Within HSE12, a neutral arsenic-on-titanium antisite in TiCrAs (space group No. 189) (calculated in a cell of 27 atoms) is found to have a N(E) within ~0.4 eV of E_F of 0.252 states/eV per atom, a spin polarisation near the Fermi level of -10.68 %, a total spin magnetic moment of the cell of 18.58 Bohr magnetons and a maximum local spin moment of 3.133 Bohr magnetons.
Li2PbGeCl6 (space group No. 146) was studied in HSE06 hybrid DFT, where its average volume per atom equals 25.7 Å^3/atom.
Cs2LiAgBr4 (space group P4mm) was studied in vdW-DF-cx (remark: doubtful: it includes the strain energy of another functional's geometry), where its E_form equals -1.71 eV/atom.
The (110) surface of MnFe2Ge (space group F-43m) (7.9 Å film) was studied in GGA-PBEsol, where its net spin moment equals 1.64 μB per atom.
Within HSE06 hybrid DFT, the NbPt6Ni2(100) surface (space group No. 12) (t_film = 11.0 Å) (remark: doubtful: it includes the strain energy of another functional's geometry) is found to have a surface energy γ of 1.85 J m-2.
Within WC, Ba2Mg2AlGa (space group No. 74) (remark: doubtful: it includes the strain energy of another functional's geometry) is found to have an E_form of -0.29 eV/atom.
Mo8Rh4AlNi3 (space group No. 139) was studied in PET-OMat-S (machine-learned potential), where its average volume per atom equals 14.2 Å^3/atom.
Substitutional germanium on the tin site in Ba2ZnSn (space group No. 11) (1-in-8 replacement) was studied in r2SCAN+SOC (remark: doubtful: it includes the strain energy of another functional's geometry), where its substitution energy E_sub equals 0.35 eV.
Within r2SCAN meta-GGA, MnCo2Ge (space group No. 65) is found to have a N(E) within ~0.4 eV of E_F of 0.425 states/eV per atom, a spin polarisation near the Fermi level of 44.45 % and a maximum local spin moment of 3.114 Bohr magnetons. In the lab, MnCo2Ge (Fm-3m) shows an ordered moment of 3.25 μB (for Mn, XMCD).
Substitutional bismuth on the germanium site in BeCdGeO4 (space group No. 82) (1-in-5 replacement) was studied in HSE06 hybrid DFT (remark: doubtful: it includes the strain energy of another functional's geometry), where its substitution energy E_sub equals 4.41 eV.
Within DFT-LDA, Pb5SnS5Te (space group No. 156) is found to have a calculated highest occupied to lowest unoccupied eigenvalue gap of 0.066 eV.
A neutral Bi-on-Zr antisite in Hf3Zr3ZnBi2 (space group P31m) (27-atom cell, from the pure elements) was studied in GGA-PBEsol, where its E_f equals 2.17 eV.
Substitutional selenium on the iodine site in Mo3S3I (space group No. 148) (1-in-4 replacement) was studied in PET-MAD-S 1.6 (machine-learned potential), where its substitution energy E_sub equals 0.12 eV.
Within HSE06 hybrid DFT, the Hg3STe2(100) surface (space group No. 44) (t_film = 4.5 Å) is found to have an E_vac − E_CBM of 3.64 eV.
In substituting for Ir in Mn2IrRhCo2Al2 (space group P-4m2) (1 in 4) was studied in r2SCAN meta-GGA, where its substitution energy E_sub equals 1.71 eV.
Hf2TiSnS8 (space group No. 12) was studied in optB88-vdW, where its average volume per atom equals 22.1 Å^3/atom.